Calculated properties

formula	symmetry	case	method	result	expt.
Gd1 O16 Sn11 Sr4	P1	-	r2SCAN meta-GGA	highest magnetic moment on any atom 6.83 μ_B; μ_0M_s 0.00 T; min(E$_{non}$-FM) − E$_{FM}$ -2 meV per magnetic atom	-
Mo1 S2	C2/m	-	r2SCAN+D4	bulk modulus B$_{0}$ 51 GPa	Mo1 S2 (P63/mmc): bulk modulus 53.4 GPa (powder, energy-dispersive synchrotron XRD in a diamond anvil cell)
Co2 Ni7 O9	Fm$\bar{3}$m	-	r2SCAN meta-GGA	net magnetic moment μ 0.00 μ_B/atom	-
zinc-blende GeSi	-	-	r2SCAN meta-GGA	volume per atom 21.3 Å3/atom	-
Ge1 Mo1 Si1	P4/nmm	-	r2SCAN meta-GGA	formation energy -0.27 eV atom⁻¹	-
N2 O4 Sc5	P$\bar{3}$m1	-	r2SCAN meta-GGA	mean surface energy of the equilibrium morphology 0.55 J m-2; largest {hkl} Wulff area fraction 71 %; flatness of the Wulff polyhedron 5.34; equilibrium crystal shape (ECS) elongation 1; ECS sphericity 0.58; formation energy of a 5 nm nanoparticle -3.008 eV atom⁻¹	-
LaBi6SbS12	P21/m	-	r2SCAN+rVV10	elastic shear modulus 18 GPa; modulus of elasticity 46 GPa	-
Mo1 O5 Te1	P2$_{1}$/m	-	r2SCAN+rVV10	net magnetic moment μ 0.00 μ_B/atom	-
Os1 Rh1 Y2	Fm$\bar{3}$m	-	r2SCAN meta-GGA	net magnetic moment μ 0.00 μ_B/atom	-
I1 La1 O1	P4/nmm	-	r2SCAN meta-GGA	volume per atom 27.6 Å3/atom	volume 26.12 Å³/atom (diffraction)
Ga8 Mg7 S8 Se12 Sn1	P$\bar{1}$	-	HSE06+D3	calculated band gap E$_{g}$ 0.76 eV	-
MgNiSiO4	Pnma	-	r2SCAN+U	formation energy -2.62 eV atom⁻¹	-
RbNaAgSbSe4	I-4	(101) surface	r2SCAN+rVV10	surface energy γ 0.32 J m-2	-
Ir2 S3 Si3	R$\bar{3}$	-	r2SCAN meta-GGA	volume per atom 17.0 Å3/atom	-
Bi2AlRhO6	R3	-	HSE06 hybrid DFT	calculated direct gap E$_{g}$^dir 3.06 eV; calculated density 9.11 g/cm3; ΔE vs. competing phases 81 meV/atom	-
Pt3Si	Cmcm	(010) surface	r2SCAN meta-GGA	molecular H$_{2}$O adsorption energy (DFT, r2SCAN) -0.42 eV	-